Calculated properties

compound; space group; system; method; result; measured
Zr4Ni4Pb3Bi; P-43m; -; isotropic Eliashberg theory in PBEsol; superconducting temperature by isotropic Eliashberg theory 0.0 K; -
Ba2HoTaO6 (barium holmium tantalate); I4/m; (110) surface plane; r²SCAN; surface energy 1.15 J/m²; -
CaGa2; P63/mmc; -; r²SCAN; net moment 0.00 μB per atom; -
LaIr3Al2; P6/mmm; -; GGA-PBE; energy of formation -0.83 eV per atom; -
InGa2Se3; Cm; -; r2SCAN+rVV10; energy of formation -0.66 eV per atom; -
MoSi; Pm-3m; -; GGA-PBEsol; "density 7.48 g/cm³; states at Fermi level 1.31 per eV per atom"; -
NaI (sodium iodide); Fm-3m; -; r²SCAN; computed band gap 4.45 eV; band gap = 5.8 eV
BaRhH2; P3121; -; r2SCAN+rVV10; energy of formation -0.42 eV per atom; -
B2O3 (boron trioxide); P42/mnm; -; r²SCAN; volume 8.4 Å³ per atom; B2O3 (P3121): volume = 9.05 Å³/atom (diffraction)
Tl2Ge2Te3; C2; -; HSE; computed least direct gap 0.91 eV; -
Rb2CdF4; I4/mmm; -; r²SCAN; net moment 0.00 μB per atom; -
La2AgSBr5; Cm; -; r²SCAN; volume 30.6 Å³ per atom; -
TiCu2Zn; Fm-3m; -; r2SCAN+rVV10; energy of formation -0.19 eV per atom; -
RbSc(SO4)2; C2/m; -; r2SCAN+rVV10; net moment 0.00 μB per atom; -
K2Zr3O7; P21/m; gap: G0W0; G0W0 from r2SCAN; computed least direct gap by G0W0, before the exciton 6.88 eV; -
ScTa2C3; P-3m1; -; GGA-PBEsol; resistivity at 300 K of a square wire 8 nm wide 33.1 μΩ cm; -